DFT results

## SnGeSi₁₄ (space group P4̄2m, no. 111)
SCAN results
remark: doubtful: it includes the strain energy of another functional's geometry
formation energy per atom: 0.05 eV atom⁻¹

## Ag₂BaGeS₄ (space group I4̄2m, no. 121), under biaxial strain of +1% in the (001) plane
LAK results
electron band mass: 0.25 m_e

## Ti2NbN3 (space group P-3m1)
SevenNet-l3i5 (machine-learned potential) results
remark: without LO-TO splitting
highest optical phonon frequency at Γ: 585 cm-1

## GaW₄S₈ (space group F4̄3m, no. 216), under biaxial strain of +0.75% in the (001) plane
PET-OMAD-S (machine-learned potential) results
volume per atom: 17.5 Å^3/atom

## Si6Ge5Sn (space group P3m1), +1% uniaxial strain along [0001]
PBEsol results
volume per atom: 22.4 Å^3/atom

## SiC (space group P3m1, no. 156)
GFN1-xTB (tight binding) results
volume per atom: 11.5 Å^3/atom
expt.: SiC (51-layer polytype, R3m): volume = 10.34 Å³/atom (diffraction)

## Pb3Fe2Ge4O14 (space group P321)
PBE+U results
volume per atom: 13.9 Å^3/atom

## LuLaO₃ (space group P2₁/m, no. 11)
PBEsol results
remark: doubtful
hole eff. mass (directional harmonic avg.): 5.385 m_e

## Nb₄C₂PS (space group P6̄m2, no. 187), under biaxial strain of +1.2% in the (0001) plane
SevenNet-l3i5 (machine-learned potential) results
volume per atom: 14.1 Å^3/atom

## Zn₅V₄ (space group I4/mmm, no. 139)
WC results
density of electronic states g(E) within roughly 0.2 eV on either side of the Fermi level: 0.693 states/eV per atom

## CoRh (space group R3̄m, no. 166), under biaxial strain of +1.2% in the (112̄0) plane
PW91 results
volume per atom: 13.0 Å^3/atom

## Cr4Sn2CN (space group P-3m1)
PBEsol results
net magnetization: 0.41 μB per atom

## Al₂Sc₃N₅ (space group I4/mmm, no. 139)
vdW-DF2 results
computed band gap Eg: 0.52 eV

## InCuSe₂ (space group P3m1, no. 156)
HSE06+D3(BJ) results
computed band gap Eg: 0.00 eV
expt.: InCuSe2 (chalcopyrite, I-42d): band gap = 1.04 eV (300 K)

## Fe₂BaS₄ (space group I4/m, no. 87), uniaxial strain ε = -1.5% along [001]
LDA results
computed band gap Eg: 0.00 eV

## CrTiN₂ (space group P4/mmm, no. 123), (110) biaxial strain, ε∥ = +2.4%, ε⊥ = 0
r²SCAN+rVV10 results
density of electronic states g(E) within roughly 0.2 eV on either side of the Fermi level: 0.312 states/eV per atom
mean Fermi velocity ⟨vF⟩: 5.925 10⁵ m/s
degree of spin polarisation around EF: -16.21 %
maximum local spin moment: 2.674 μ_B

## SnO2 (space group C2221), on the lattice of TiO2
PET-OMAD-S (machine-learned potential) results
softest optical mode frequency at q = 0 (negative if unstable): -55.41 cm-1

## Cd2HgSTe2 (space group P3m1)
PET-MAD-S 1.6 (machine-learned potential) results
B0: 43 GPa

## Ga5As3Sb2 (space group Cm), -0.75% biaxial strain in the (001) plane
PET-OMAD-S (machine-learned potential) results
strain energy Es: 0.848 meV per atom
half-trace of the in-plane stress tensor (compression negative): -0.757 GPa

## Al₃In₃PAs₅ (space group P3m1, no. 156), (0001) biaxial strain, ε∥ = +3%, ε⊥ = 0
PET-OMAD-S (machine-learned potential) results
strain energy Es: 19.45 meV per atom
half-trace of the in-plane stress tensor (compression negative): 3.885 GPa

## TaTi5C4Si2 (space group P-3m1)
PBE+SOC results
density of electronic states g(E) within roughly 0.4 eV on either side of the Fermi level: 0.303 states/eV per atom

## Ge₃C (space group P3m1, no. 156), uniaxial strain ε = -2.4% along [112̄0]
LDA results
density of electronic states g(E) within roughly 0.2 eV on either side of the Fermi level: 0.161 states/eV per atom

## Nb₂TaK₃O₉ (space group P4mm, no. 99), +1.5% shear, axes [110] and [001]
PET-OMat-S (machine-learned potential) results
σ_shear: 0.955 GPa

## Ru₂MoHfN₂ (space group P4mm, no. 99)
LDA results
computed band gap Eg: 0.00 eV